Simulation summary

| crystal | symmetry | case | theory | remark | result | expt. |
|---|---|---|---|---|---|---|
| HfLi₄Te₄ | I4̄2m | elements: metals | r²SCAN+rVV10 | another defect is cheaper | formation energy E_f of the most favorable swap defect between two different elements 1.98 eV | - |
| In₂CuS₃I(0 0 1) | Cm | - | DFT-r2SCAN | may be polar | surface formation energy 0.3 J/m² | - |
| AgGeSiP₃ | Cm | - | DFT-HSE06 | - | average volume per atom 20 Å³/atom | - |
| TbCd3 | P63/mmc | (21-30) surface | DFT-r2SCAN | - | surface formation energy 1.0 J/m² | - |
| defect chalcopyrite zinc gallium telluride | - | - | DFT-HSE06 | - | theoretical direct band gap 1.93 eV; density ρ 5.48 g/cm3; decomposition energy ΔE_d (compound minus competing phases) -16 meV/atom | band gap 1.35 eV (defect chalcopyrite, 298 K), density 5.67 g/cm³ (defect chalcopyrite, structure assignment uncertain) |
| InGeTe2 | R-3m | - | r²SCAN+rVV10 | - | density ρ 6.60 g/cm3; decomposition energy ΔE_d (compound minus competing phases) 91 meV/atom; atomisation energy per atom 3.12 eV per atom; electronic density of states at the Fermi level N(E_F) 0.38 per eV per atom | - |
| Ruddlesden-Popper strontium orthotitanate | I4/mmm | - | r²SCAN+U+rVV10 | - | E_f -3.4 eV per atom | formation enthalpy -2287.8 kJ/mol (tetragonal, 298 K) |
| Al₇₂PtLa₂₃ | P6̄m2 | - | DFT-r2SCAN | - | E_f -0.4 eV per atom | - |
| CdInAlO4 | Cmcm | (110) surface | DFT-r2SCAN | - | surface formation energy 1.1 J/m² | - |
| Y3C | R-3m | - | vdW-DF3-opt2 | - | E_f -0.2 eV per atom | - |
| PdNi₂Si₄(101̄1) | R3̄m | spin polarisation off | DFT-r2SCAN | - | work function Φ 4.9 eV | - |
| PtHfLa | P4/nmm | - | DFT-r2SCAN | - | shear modulus G 26 GPa; Young's modulus (Y) 71 GPa | - |
| Al₈Cu₄Dy(1 0 1) | I4/mmm | - | DFT-r2SCAN | - | surface formation energy 1.2 J/m² | - |
| Ru₇Ba₂O₁₈ | P1̄ | - | DFT-r2SCAN | - | largest local moment 1.20 μ_B; μ_0M_s 0.00 T | - |
| Ga₂La₄O₉ | P2₁/c | - | DFT-PBEsol | - | average volume per atom 16 Å³/atom | volume 16.34 Å³/atom (diffraction) |
| Zn₈TeO₁₅ | R3 | - | r²SCANh | - | theoretical electronic band gap E_g with SOC included 2.81 eV; density ρ 5.73 g/cm3; decomposition energy ΔE_d (compound minus competing phases) 587 meV/atom | - |